Simulation summary

crystal & symmetry & case & functional & remark & result & lab value \\
\hline
Ti$_{6}$BSn$_{2}$ & P-62m & Sb on the Sn site ($\mathrm{Sb_{Sn}}$), 1 in 6 & SevenNet-l3i5 (machine-learned potential) & - & substitution energy -0.54 eV & - \\
cuprite Cu$_{2}$O (111) surface & - & 10.0 Å film & HSE03 & - & E$_{vac}$ − E$_{CBM}$ 4.05 eV & Cu2O (cuprite, Pn-3m): electron affinity 3.3 eV (approximate) \\
AsN & Cmc2$_{1}$ & 2D slab, 2 layers & LDA & - & E$_{vac}$ − E$_{CBM}$ 3.63 eV & - \\
WMo & Cmmm & (010) surface, 4.5 Å film & r2SCAN & - & work function φ 4.51 eV & - \\
Na5NiSO2 & P4/mmm & - & PBEsol & doubtful & DOS near E$_{F}$ (about ±0.4 eV) 0.315 states/eV per atom; spin polarization around the Fermi energy -98.84 % & - \\
TiPBr & P3m1 & Ge on the P site ($\mathrm{Ge_{P}}$), 1 in 9 & r2SCAN+D3(BJ) & - & cell parameter a 3.525 angstrom; lattice constant c 6.075 angstrom; mean dopant-site bond length (CN = 3) 2.569 angstrom; change in average atomic volume -0.213 % & - \\
HfGeO$_{4}$ (001) surface & P2/c & 7.4 Å film & WC & - & E$_{vac}$ − E$_{CBM}$ 2.98 eV & - \\
CoNiSi$_{4}$ (101) surface & P4/mmm & 12.4 Å film & PBE & - & average nearest-neighbor distance ⟨d$_{NN}$⟩ 2.305 angstrom; slab thickness d between the centres of the outermost atoms 10.70 angstrom; minimum nearest-neighbour distance 2.275 angstrom & - \\
ZrMoN$_{2}$ & P-6m2 & W on the Mo site ($\mathrm{W_{Mo}}$), 25% W & optB88-vdW & - & DOS near E$_{F}$ (about ±0.4 eV) 0.430 states/eV per atom & - \\
TiNbSi$_{2}$ (100) surface & Immm & 7.2 Å film & PBEsol & - & DOS near E$_{F}$ (about ±0.2 eV) 0.697 states/eV per atom & - \\
Ta2O5 & Cmmm & (010) surface, 19.7 Å film & PBE0@PBE & - & calculated smallest valence-to-conduction band gap at the same k-point 4.437 eV & bulk Ta2O5 (Amm2): band gap 4.0 eV (powder, diffuse reflectance) \\
Mg$_{2}$ZnO$_{3}$ & P-3m1 & Au on the Zn site ($\mathrm{Au_{Zn}}$), 1 in 4 & PBEsol & - & cell spin magnetic moment 0.999 μB; maximum local spin moment 0.489 μB & - \\
In$_{4}$Ga$_{2}$P$_{3}$Sb$_{3}$ & P3m1 & Ti on the Ga site ($\mathrm{Ti_{Ga}}$) (next to 4 P), 25% Ti & LDA & - & cell spin magnetic moment 0.979 μB; maximum local spin moment 0.730 μB & - \\
NbMo$_{5}$ & P2/m & - & PBEsol & - & DOS near E$_{F}$ (about ±0.2 eV) 0.523 states/eV per atom & - \\
NaBiS$_{2}$ (11-20) surface & R-3m & 16.3 Å film & revPBE+D3(BJ) & - & calculated band gap 1.68 eV & NaBiS2 (alloy, Fm-3m): band gap 1.4 eV (nanostructure, optical absorption) \\
GeO2 & I41/amd & - & PET-OMAD-S (machine-learned potential) & - & mean atomic volume 10.5 Å^3/atom & GeO2 (P42/mnm): volume 9.20 Å³/atom (diffraction) \\
HfIrSi2 & Pmn21 & (100) surface, 4.0 Å film & PBE & - & average nearest-neighbor distance ⟨d$_{NN}$⟩ 2.485 angstrom; slab thickness d between the centres of the outermost atoms 2.262 angstrom; minimum nearest-neighbour distance 2.404 angstrom & - \\
SnGe$_{3}$S$_{2}$Se$_{6}$ & - & 2D slab & PBE & doubtful & E$_{vac}$ − E$_{CBM}$ 5.50 eV & - \\
AlPO4 & P21 & (001) surface, 13.5 Å film & HSE06@PBE & - & ionization potential 9.23 eV & - \\
LaNbO4 & I41/a & (001) surface, 8.6 Å film & HSE06@PBE & - & calculated band gap 5.98 eV & LaNbO4 (C2/c): optical gap 4.35 eV (from a fit that allows for excitons, at an unstated temperature, by diffuse reflectance, on a powder) \\
Ti$_{3}$CN$_{2}$ & P-3m1 & - & LAK & - & DOS near E$_{F}$ (about ±0.4 eV) 0.368 states/eV per atom & - \\
Zn$_{3}$SiSe & P3m1 & 2D slab, 1 layer & rev-vdW-DF2 & - & ΔH$_{f}$ 0.11 eV per atom & - \\
ordered CoGe$_{0.5}$Si$_{0.5}$ & P2$_{1}$ & neutral Co on the Si site ($\mathrm{Co_{Si}}$) (next to 7 Co, 3 Ge and 3 Si), 32-atom cell & PBEsol & - & mean outward NN displacement Δr around the defect 0.001 angstrom; greatest distance moved by any host atom 0.158 angstrom & - \\
AgCu2Sn & Cmcm & (001) surface, 4.4 Å film & PBEsol & - & surface energy σ 0.98 J m⁻² & - \\